Computed values

Q: What does DFT (r2SCAN) give for Pt6CaNa2CsB2 (P6/mmm)?
A: The K0 is 89 GPa.

Task: estimate the DFT (r2SCAN) result for Y2CoGe4 (Amm2).
Answer: K0 92 GPa

Q: What does DFT (r2SCAN) give for Al7PbTl3O13 (R3c)?
A: The K0 is 40 GPa.

Task: estimate the DFT (r2SCAN) result for Ag24Si7BO32 (R3).
Answer: K0 105 GPa

Task: estimate the DFT (r2SCAN) result for pyrochlore samarium stannate.
Answer: K0 185 GPa
Measurements on Sm2Sn2O7 (Fd-3m) find a bulk modulus of 194 GPa (polycrystal, ultrasonic resonance).

Task: estimate the DFT (r2SCAN) result for Al2CdTiAs4 (I-4).
Answer: K0 70 GPa

Task: estimate the r2SCAN+rVV10 result for Sr10Sb2Te7 (Cmcm).
Answer: K0 33 GPa

Q: What does DFT (r2SCAN) give for Ba3GeO5 (P4/mmm)?
A: The K0 is 97 GPa.

Task: estimate the DFT (r2SCAN) result for Mg3P2 (magnesium phosphide) (Ia-3).
Answer: K0 62 GPa

Q: What does DFT (r2SCAN) give for SrGe (P212121)?
A: The K0 is 39 GPa.

Q: What does r2SCAN+U give for Fe4CaO7 (P-3)?
A: The K0 is 160 GPa.

Q: What does DFT (r2SCAN) give for PtNi2Ti (P4/mmm)?
A: The K0 is 228 GPa.

Q: What does DFT (r2SCAN) give for TlPrF4 (Pnma)?
A: The K0 is 61 GPa.

Task: estimate the DFT (r2SCAN) result for CoSb3 (cobalt triantimonide) (Pnnm).
Answer: K0 69 GPa
In the lab, CoSb3 (skutterudite, Im-3) shows a bulk modulus of 81 GPa.

Q: What does r2SCAN+U give for MnKO2 (Cmcm)?
A: The K0 is 41 GPa.

Q: What does DFT (r2SCAN) give for ordered MgIn0.2Ga1.2Al0.6Te4 (C2)?
A: The K0 is 29 GPa.

Task: estimate the DFT (r2SCAN) result for HfTi4N5 (I4/mmm).
Answer: K0 284 GPa

Q: What does r2SCAN+rVV10 give for CdSnO4H2 (C2/m)?
A: The K0 is 105 GPa.

Q: What does DFT (r2SCAN) give for B2TeO6 (P-3)?
A: The K0 is 40 GPa.

Q: What does r2SCAN+U give for Ga3FeO6 (P21/m)?
A: The K0 is 177 GPa.

Q: What does DFT (r2SCAN) give for NaY11Zr3TcO24 (P1)?
A: The K0 is 143 GPa.

Task: estimate the DFT (r2SCAN) result for Pb2HfO6 (P2/c).
Answer: K0 149 GPa

Q: What does r2SCAN+rVV10 give for SnCsGeSiP3 (C2/m)?
A: The K0 is 24 GPa.

Task: estimate the DFT (r2SCAN) result for V2Hf2Si3 (P21/c).
Answer: K0 175 GPa